Computed values

Ge2TeSe (#26)
functional: r2SCAN+rVV10
density-of-states mass of conduction electrons: 0.56 m0
effective density of states at the conduction band edge at 300 K: 1e+19 cm^-3
energy difference between the first and second conduction bands: 0.10 eV
effective mass of holes: 0.21 m0
hole density-of-states effective mass: 1.0 m0
effective density of states for holes at T = 300 K: 2.5e+19 cm^-3

C2H10Co2F4N2O6P2 (C2/c)
functional: r2SCAN+rVV10
average volume per atom: 9.6 Å³/atom
lab value: volume = 9.87 Å³/atom (100 K, diffraction)

Y4MgGe4 (#62)
functional: r2SCAN
DOS at the Fermi level: 0.47 per eV per atom

CaLaPdGa (#38)
functional: r2SCAN
d_NN(Pd–Ga): 2.70 Å
d_NN(Ca–Ga): 3.10 Å
d_NN(La–Pd): 3.12 Å

BaCeAgSe2S (#63)
functional: r2SCAN+rVV10
average volume per atom: 27.0 Å³/atom

Li3FeV(P2O7)2 (#1)
functional: r2SCAN+U
calculated E_g: 1.25 eV

BaCaIn2Cl6 (#146)
functional: r2SCAN+rVV10
⟨V_Bader⟩(Ba): 28.0 Å3
⟨V_Bader⟩(Ca): 13.5 Å3
⟨V_Bader⟩(In): 32.7 Å3
⟨V_Bader⟩(Cl): 33.4 Å3

La2Zr2O5Te2 (I4/mmm)
functional: r2SCAN+rVV10 shifted to the HSE06 gap
calculated absorption onset relative to the band gap: 0.59 eV
direct optical absorption onset E_onset at 10 μm⁻¹: 3.33 eV
α_direct at λ = 589 nm: 0.13 per μm
maximum theoretical PV efficiency for a 0.5-micrometer-thick absorber (direct absorption only): 13.2 %

La3Au2O (#15)
functional: r2SCAN
ω_p: 2.33 eV
root-mean-square Fermi velocity: 2.78 ×10⁵ m/s
product of electrical resistivity ρ and carrier mean free path λ: 27.0 ×10⁻¹⁶ Ω m²
smallest principal plasma frequency: 2.07 eV
maximum plasma energy ħω_p: 2.55 eV
electrical resistivity times electron mean free path (ρ·λ) for transport along the best axis: 23.2 ×10⁻¹⁶ Ω m²

PdSe2Cl6 (#15)
functional: r2SCAN+rVV10
average volume per atom: 26.2 Å³/atom
lab value: volume = 26.91 Å³/atom (diffraction)

WRhPd (Cmcm)
functional: r2SCAN
mean interband ε″ (800–2500 nm): 41

Nd3Pd6Sb5 (Pmmn)
functional: r2SCAN
ω_p: 3.02 eV
root-mean-square Fermi velocity: 4.29 ×10⁵ m/s
product of electrical resistivity ρ and carrier mean free path λ: 25.3 ×10⁻¹⁶ Ω m²
smallest principal plasma frequency: 2.40 eV
maximum plasma energy ħω_p: 3.89 eV
electrical resistivity times electron mean free path (ρ·λ) for transport along the best axis: 16.2 ×10⁻¹⁶ Ω m²

RhPt2Zn5 (#139)
functional: r2SCAN
spectral width of the hyperbolic regime: 0.00 eV
mean interband ε″ (800–2500 nm): 33

LiTl2AcCl6 (P21/c)
functional: r2SCAN+rVV10
Ac-site V_zz: -2.37 ×10²¹ V/m²
Ac-site field-gradient asymmetry parameter: 0.55

Na3La9O3(BO3)8 (#189)
functional: HSE06
calculated smallest direct band-gap energy E_g,dir: 5.69 eV
calculated band gap including spin-orbit coupling: 5.70 eV

MgFe2NiC (P4/mmm)
functional: r2SCAN
interband ε_2 at 3 eV: 12
interband ε_2 at 5 eV: 7.1